DFT results

Compound & Symmetry & experiment & Theory & Shear modulus [GPa] & Young's modulus [GPa] \\
\hline
Hf2TiO6 & Pbcn & - & r²SCAN & 74 & 194 \\
Ta$_2$Te & #129 & - & r²SCAN & 21 & 57 \\
LiNbO3-type zinc metastannate & #161 & - & GGA-PBEsol & 76 & 201 \\
Hg2CdTe2Se & Cmc21 & - & r²SCAN+rVV10 & 13 & 35 \\
zircon-type lutetium arsenate & - & - & r²SCAN & 68 & 177 \\
Mg$_3$Au$_2$Sn & #164 & - & r²SCAN & 14 & 39 \\
Ni4NdSi & Cmmm, orthorhombic & - & r²SCAN & 69 & 180 \\
CaLa8Hf15Ir16 & P-4m2 & - & r²SCAN & 27 & 75 \\
Sc$_5$Ni$_4$Si$_6$ & #71 & - & GGA-PBEsol & 84 & 208 \\
Gd2CoAl4Ge2 & I4/mmm & - & r²SCAN & 72 & 172 \\
TaNbN & #129 & - & r²SCAN & 127 & 329 \\
SrGaSn & #194 & - & r²SCAN & 30 & 73 \\
TlHf2N & P63/mmc, hexagonal & - & r²SCAN & 81 & 206 \\
PuScB$_4$ & #191 & - & r²SCAN & 177 & 392 \\
NaGaGeS4 & P21/c & - & r²SCAN+rVV10 & 7 & 18 \\
RbAg$_3$Al$_2$ & #191 & - & r²SCAN & 22 & 58 \\
Bi2SbSe3 & P-3m1 & - & r²SCAN & 15 & 37 \\
RbSc$_3$S$_4$ & #194 & - & r²SCAN+rVV10 & 42 & 106 \\
Zr2CoCuSn2 & P-4m2 & - & r²SCAN & 75 & 188 \\
BaSc$_2$Bi$_2$O & #123 & - & r²SCAN & 35 & 86 \\
boron subphosphide (B$_6$P) & #166 & shear modulus = 205 GPa (polycrystal, derived from nanoindentation modulus and X-ray bulk modulus), Young's modulus = 454 GPa (polycrystal, nanoindentation) & r²SCAN+rVV10 & 203 & 460 \\
YNi2Ga5 & Immm & - & r²SCAN & 53 & 137 \\
Ca$_8$PbZnFe$_6$Si$_{16}$O$_{48}$ & #5 & - & r²SCAN+U & 51 & 132 \\
YZr4N6 & Cmcm & - & r²SCAN & 128 & 320 \\
Cs$_2$Pd$_3$S$_4$ & #69 & - & r²SCAN+rVV10 & 13 & 35 \\
Bi8MoAs7S24 & P1 & - & r²SCAN+rVV10 & 18 & 43 \\
Ta2O5 & Pmmn & Ta2O5 (phase not stated): shear modulus = 58 GPa (effective C44 of textured sputtered film, surface acoustic waves), Young's modulus = 144 GPa (film, dual ion beam sputtered, after annealing) & r²SCAN & 62 & 168 \\
rubidium metaphosphate (RbPO$_3$) & #14 & - & r²SCAN & 15 & 38 \\
ScCrTeO6 & P-31c & - & r²SCAN+U & 97 & 246 \\
HfTi$_2$N$_4$ & #63 & - & GGA-PBEsol & 168 & 418 \\
ordered Sr$_{0.25}$Ca$_{0.75}$HfO$_3$ & #6 & - & r²SCAN+rVV10 & 100 & 251 \\
PdIn2 & Fm-3m & - & r²SCAN+rVV10 & 29 & 78 \\